Q: What does r²SCAN+rVV10 give for Al substituting for In in Ge2BiInTe5 (P3m1) (1 in 4)?
A: The lattice constant a is 4.214 Å, the lattice constant c is 17.55 Å, the mean distance from the doped site to its 6 nearest neighbours is 2.853 Å and the change in volume per atom is -0.691 %.

Q: What does PBEsol give for Ni6Zn2N (P4/mmm)?
A: The density of states within about 0.4 eV of the Fermi level is 0.758 states/eV per atom.

Task: estimate the HSE06 result for the (11-20) surface of Mg4Rh2SnGe (P-6m2) (8.8 Å film).
Answer: computed band gap 0.0 eV

Q: What does PET-MAD-S 1.6 (machine-learned potential) give for Cu2Nb (P6/mmm)?
A: The shear modulus (Hill average) is 62.78 GPa, the Young's modulus (Hill average) is 165.0 GPa, the elastic constant C11 is 264.9 GPa, the elastic constant C12 is 101.9 GPa, the elastic constant C13 is 86.49 GPa and the elastic constant C33 is 255.2 GPa.

Q: What does HISS+SOC give for As2Ba3BiNa3(10-10) surface (P-62m) (7.1 Å thick layer)?
A: The computed smallest direct gap is 0.436 eV.

Task: estimate the PBEsol result for Pd3TiZn2 (P4/mmm).
Answer: lowest optical phonon at the zone centre (negative if imaginary) 85.72 cm⁻¹

Q: What does SevenNet-0 (machine-learned potential) give for Ba6F2NO3(010) surface (C2/m) (17.6 Å thick layer)?
A: The surface energy is 0.2 J/m².

Task: estimate the HSEsol result for In2Mg(010) surface (Cm) (8.4 Å thick layer) (remark: doubtful: it includes the strain energy of another functional's geometry).
Answer: surface energy 0.6 J/m²

Task: estimate the HLE17 result for ZrTi2Ni9 (R-3m).
Answer: computed band gap 0.0 eV

Q: What does PBEsol give for B substituting for Ga (site 1 of 2) in In2GaSb3 (P3m1) (1 in 8)?
A: The substitution energy is 2.3 eV.

Q: What does PET-OMAD-S (machine-learned potential) give for Cd incorporated on the Sb sublattice in Pd5SbTi (P4/mmm) (1/4 substitution)?
A: The substitution energy is 0.7 eV.

Task: estimate the r2SCAN result for Bi incorporated on the Sn sublattice (4-fold site) in Ca2GaRh4Sn3 (C222) (1/9 substitution).
Answer: lattice constant a 6.232 Å, lattice constant b 6.237 Å, lattice constant c 10.66 Å, mean distance from the doped site to its 4 nearest neighbours 2.637 Å and change in volume per atom 0.849 %

Task: estimate the r2SCAN result for Au incorporated on the Cu sublattice in Al6CuNi3 (P3m1) (1/4 substitution).
Answer: density of states within about 0.4 eV of the Fermi level 0.214 states/eV per atom

Task: estimate the MACE-MPA-0 (machine-learned potential) result for MoSi2-type Ti2Pd (I4/mmm).
Answer: volume 16 Å³ per atom
In the lab, it shows a volume of 16.00 Å³/atom (diffraction).

Q: What does HISS give for La3Zn2(101) surface (I4/mmm) (7.3 Å thick layer)?
A: The computed band gap is 0.0 eV.

Task: estimate the mBEEF result for V5S4 (I4/m).
Answer: density of states within about 0.4 eV of the Fermi level 0.587 states/eV per atom

Task: estimate the mTASK result for a sheet of F2O6P2Ti (P-3m1) (2-layer slab).
Answer: electron affinity 4.5 eV

Task: estimate the r2SCAN result for CuFe2Rh3(10-10) surface (P-3m1) (3.6 Å thick layer).
Answer: surface energy 2.4 J/m²

Q: What does r²SCAN+D3(BJ)-ATM give for a neutral vacant Sb site (site 5 of 5) in BiSb5Se2Te7 (P3m1) (relative to the pure elements, supercell of 45 atoms) (remark: doubtful: it includes the strain energy of another functional's geometry)?
A: The formation energy is 1.5 eV.

Q: What does HSE06 give for Ge incorporated on the Nb sublattice (12-fold site) in Nb5Te4 (I4/m) (1/15 substitution) (remark: doubtful: the cells may differ in a second way, such as a distortion that only some of them made, so their differences needn't come from the stated change)?
A: The density of states within about 0.4 eV of the Fermi level is 0.196 states/eV per atom.

Q: What does r2SCAN give for the (010) surface of Ge2Sb2SeTe4 (Cm) (5.9 Å film)?
A: The mean distance to the nearest neighbour is 2.686 Å, the distance between the film's outermost nuclei is 3.381 Å and the shortest distance between two atoms is 2.565 Å.

Task: estimate the PBEsol result for Cl6LiPbRb (P312) (remark: without LO-TO splitting).
Answer: highest zone-center phonon 284 cm⁻¹

Task: estimate the r²SCAN+D3(BJ) result for I2OTa (C2/m).
Answer: volume 27 Å³ per atom
Measurements on it find a volume of 26.61 Å³/atom (293 K, diffraction).

Task: estimate the PBEsol result for AlBa2Pt2(11-20) surface (R-3m) (8.7 Å thick layer).
Answer: density of states within about 0.2 eV of the Fermi level 0.765 states/eV per atom